| crystal | space group | system | observed | functional | remark | result |
|---|---|---|---|---|---|---|
| YScSi2O7 | C2 | +2% uniaxial strain along [100] | - | GGA-PBEsol | - | V/N 12 A^3/atom |
| orthorhombic W3MoS8 | No. 25 | -2.4% biaxial strain in the (010) plane | - | CHGNet 0.3.0+D3(BJ) (machine-learned potential) | - | energy relative to the unstrained structure 14.65 meV/atom; average of the two in-plane principal stresses (tension taken as positive) -5.459 GPa |
| orthorhombic Na2Co2Ge2O7 | No. 40 | - | - | PBE+U | - | max. atomic spin moment m_s 2.680 μ_B |
| TiTaS2Te2 | - | sheet, on the lattice of HfTaS2Te2 | - | GGA-PBEsol | - | E_vac − E_F 4.8 eV |
| monoclinic In3Pb2 | No. 12 | - | - | MACE-MPA-0 (machine-learned potential) | doubtful | G_VRH 5.84 GPa; E_Hill 16.61 GPa; Voigt-Reuss-Hill Poisson ratio ν_VRH 0.421; longitudinal acoustic velocity (polycrystalline average) 2.232 km s⁻¹; transverse sound velocity v_t of the polycrystalline aggregate 0.823 km s⁻¹; θ_D from the mean sound velocity 90.33 K |
| hexagonal InBiS2 | No. 187 | - | - | PET-OMat-S (machine-learned potential) | - | V/N 30 A^3/atom |
| gamma′-Fe2Ni2N | - | - | - | GGA-PBE | - | ΔE_f 0.0 eV/atom |
| orthorhombic perovskite rubidium niobate | - | - | - | GGA-PBE | doubtful: it includes the strain energy of another functional's geometry | ΔE_f -2.5 eV/atom |
| LiSr3IrO6 | R-3c | -0.5% biaxial strain in the (0001) plane | - | GGA-PBEsol | - | V/N 13 A^3/atom |
| orthorhombic La2CdSn | No. 38 | - | - | GGA-PBE | - | ΔE_f -0.5 eV/atom |
| ReCl6 | R-3 | at 6 GPa | - | GGA-PBEsol | - | calculated bandgap 0.0 eV |
| Ca2SbVO6 | P21/c | - | - | LAK | - | calculated bandgap 0.0 eV |
| rhombohedral CsCdCl3 (cesium cadmium trichloride) | No. 160 | on the lattice of CsGeCl3 | unstrained CsCdCl3 (P63/mmc): optical gap = 4.75 eV (optical absorption) | HSE06@PBE | - | calculated minimum direct band gap 3.542 eV |
| hexagonal NaZnCO3F | No. 187 | at 4 GPa | - | LDA | - | calculated bandgap 2.4 eV |
| orthorhombic SnO (tin(II) oxide) | No. 64 | - | SnO (tP4, P4/nmm): density = 6.45 g/cm³ | r²SCAN+rVV10 | - | unit-cell parameter a 4.523 Å; b 5.148 Å; unit cell dimension c 12.11 Å; mass density 6.348 g/cm³; avg. NN distance r_NN 2.142 Å |
| MoNbTe4 | - | atomically thin sheet | - | GGA-PBEsol | - | avg. NN distance r_NN 2.722 Å; thickness excluding van der Waals radii 3.817 Å; unit-cell parameter a 3.523 Å; b 6.086 Å; mean Nb-site bond distance (CN = 8) 2.919 Å |
| orthorhombic MnFePtNi | No. 47 | - | - | GGA-PBE | - | unit-cell parameter a 3.667 Å; b 3.769 Å; unit cell dimension c 3.799 Å; mass density 11.53 g/cm³; avg. NN distance r_NN 2.629 Å |
| MoS2 (moly disulfide) | - | atomically thin sheet, -0.8% uniaxial strain in its plane, at right angles to a shortest lattice vector | - | PET-OMAD-S (machine-learned potential) | without LO-TO splitting | highest phonon wavenumber at q = 0 (without LO–TO splitting) 463 cm^-1 |
| BaSrRuTiO6 | P4/nmm | - | - | LDA | - | net spin moment 0.0 μB per atom |
| monoclinic ScAl2BN4 | No. 6 | - | - | PET-MAD-S 1.6 (machine-learned potential) | - | ΔE_f -1.4 eV/atom |
| trigonal Ga3Al2BN6 | No. 156 | - | - | r²SCAN | - | mass density 4.849 g/cm³; avg. NN distance r_NN 1.825 Å; unit-cell parameter a 3.072 Å; unit cell dimension c 15.00 Å; mean Ga-site bond distance (CN = 4) 1.918 Å |
| hexagonal SiPb | No. 186 | at 2 GPa | - | MS2 | - | average DOS within approximately ±0.2 eV of the Fermi level 0.031 states/eV per atom |
| monoclinic Cu2InAlO4 | No. 12 | +0.5% biaxial strain in the (001) plane | - | SevenNet-0 (machine-learned potential) | - | lowest zone-center optical phonon frequency (negative if imaginary) 99.94 cm^-1 |
| orthorhombic Mg16Tb2Mn7 | No. 38 | - | - | GGA-PBE | - | V/N 21 A^3/atom |